First-principles data

Task: estimate the r2SCAN+D3(BJ) result for BiTaSe4 in C2/m (fixed BiTaS4 cell).
Answer: density of states within about 0.2 eV of the Fermi level 0.167 states/eV per atom

Q: What does MS1 give for MnCo in Pm-3m (+4.5% [001] uniaxial strain)?
A: The magnetic moment is 2.05 μB/atom.

Task: estimate the GFN1-xTB (tight binding) result for SC16 GaAs (uniaxial ε_[110] = +2%, ε⊥ = 0).
Answer: energy relative to the unstrained cell 2.545 meV/atom and uniaxial stress, positive in tension 1.809 GPa

Task: estimate the r2SCAN meta-GGA result for AgNi2VS4 in P-42m (+2% biaxial strain parallel to (001), zero out-of-plane strain).
Answer: magnetic moment 0.25 μB/atom

Q: What does HSE06 hybrid DFT give for MoSn2S3Se3 in R3?
A: The calculated band gap is 0.00 eV.

Task: estimate the GGA-PBEsol result for MnIr2Al4 in R-3m.
Answer: density of states within about 0.2 eV of the Fermi level 0.327 states/eV per atom, spin polarisation near the Fermi level -19.30 %, shear modulus (Hill average) 78.40 GPa, Young's modulus (Hill average) 203.9 GPa, elastic constant C11 300.6 GPa and elastic constant C12 138.9 GPa

Q: What does HSE06 hybrid DFT give for AgInS2 in Pna21?
A: The calculated band gap is 1.65 eV.
Experiment gives it a band gap of 1.94 eV (powder, diffuse reflectance).

Q: What does HSE06 hybrid DFT give for CoNi4Al5 in P3m1 (-1.2% biaxial strain parallel to (0001))?
A: The density of states within about 0.2 eV of the Fermi level is 0.314 states/eV per atom, the spin polarisation near the Fermi level is -17.57 % and the largest spin moment on one atom is 1.806 μB.

Q: What does LC-ωPBE give for KNaSr2Cl6 in R3 (-1.6% biaxial strain parallel to (10-10))?
A: The calculated band gap is 12.02 eV.

Q: What does GGA-PBEsol give for BaLi2GeSSe3 in P1 (remark: doubtful: it relaxed to a cell whose proportions differ from the given one's by over 8%)?
A: The hole mass (harmonic mean over directions) is 0.731 m_e.

Q: What does WC give for InGaAl8As4P6 in Pm (+0.75% biaxial strain parallel to (001)) (remark: doubtful)?
A: The electron effective mass is 0.33 m_e.

Task: estimate the rVV10 result for C9H11NO3 in P1.
Answer: volume 9.0 Å³/atom
Measurements on it find a volume of 9.32 Å³/atom (173 K, diffraction).

Task: estimate the SevenNet-l3i5 (machine-learned potential) result for Hf6CdBi2 in P-62m (remark: doubtful: it relaxed to a cell whose proportions differ from the given one's by over 8%).
Answer: bulk modulus 112 GPa

Task: estimate the HSE06 hybrid DFT result for C12H20CoN2O12 in C2/m (at 1.5 GPa).
Answer: calculated band gap 2.83 eV

Q: What does r2SCAN meta-GGA give for Sr2Ge3Se8 in C2/m (at 4 GPa)?
A: The lattice constant a is 14.45 Å, the lattice constant b is 7.372 Å, the lattice constant c is 6.424 Å, the density is 5.220 g/cm³, the mean distance to the nearest neighbour is 2.572 Å and the shortest distance from Ge to its first shell of neighbours is 2.485 Å.

Q: What does optB88-vdW give for Pt3Rh3Al2 in Pmmm?
A: The density of states within about 0.2 eV of the Fermi level is 0.700 states/eV per atom.

Task: estimate the PET-OMat-S (machine-learned potential) result for ZrFeCo4 in F-43m.
Answer: lowest optical phonon at the zone centre (negative if imaginary) 111.1 cm⁻¹

Task: estimate the HSE06 hybrid DFT result for RbScS2 in P63/mmc.
Answer: formation energy -1.93 eV/atom

Q: What does PET-OMat-S (machine-learned potential) give for Ag2SbInTe4 in C2?
A: The formation energy is -0.14 eV/atom.

Q: What does GGA-PBEsol give for Sc4CPb2 in I4/mmm?
A: The lowest optical phonon at the zone centre (negative if imaginary) is 70.43 cm⁻¹.

Task: estimate the DD-r2SCANH result for NaAgSe in Cmme (fixed NaAgS cell).
Answer: calculated band gap 3.53 eV

Task: estimate the r2SCAN meta-GGA result for In2CuMnS4 in Amm2.
Answer: formation energy -0.66 eV/atom

Task: estimate the mBEEF result for Cu8SnGe in P422.
Answer: calculated band gap 0.00 eV

Q: What does vdW-DF2 give for Yb4Bi2O in I4/mmm?
A: The formation energy is -1.67 eV/atom.

Task: estimate the GGA-PBEsol result for In4GaSb2As3 in Cm (-0.5% biaxial strain parallel to (100)).
Answer: energy relative to the unstrained cell 0.635 meV/atom and mean in-plane stress, positive in tension -0.521 GPa

Q: What does GGA-PBEsol give for Ca2HfO4 in I4/mmm?
A: The formation energy is -3.25 eV/atom.

Q: What does r2SCAN+D3(BJ) give for Hf2Zr2S5Te3 in Pm (-2.4% [001] uniaxial strain)?
A: The longest distance from Hf to its first shell of neighbours is 2.877 Å and the mean transverse strain is 0.546 %.

Q: What does PET-MAD-S 1.6 (machine-learned potential) give for MgRuIn in Amm2 (-3.6% biaxial strain parallel to (001))?
A: The energy relative to the unstrained cell is 32.64 meV/atom and the mean in-plane stress, positive in tension is -8.997 GPa.

Q: What does HSE06 hybrid DFT give for LiMoPO in Pmma?
A: The calculated band gap is 0.00 eV.

Q: What does rVV10 give for RuN3O3I in P63mc?
A: The elastic constant C11 is 17.71 GPa, the elastic constant C12 is 6.16 GPa, the elastic constant C13 is 4.70 GPa, the elastic constant C33 is 24.37 GPa and the elastic constant C44 is -1.26 GPa.

Q: What does r2SCAN meta-GGA give for Sc3RuCoGa4 in P-6?
A: The density of states within about 0.2 eV of the Fermi level is 0.551 states/eV per atom.

Task: estimate the HSE06 hybrid DFT result for Rb2Ag2ZrSe4 in C222.
Answer: onset of strong absorption (10 per μm) 3.549 eV, reflectance at 589 nm 15.94 %, refractive index at 589 nm 2.329, extinction coefficient at 589 nm 0.000, refractive index at 193 nm 1.862 and extinction coefficient at 193 nm 1.202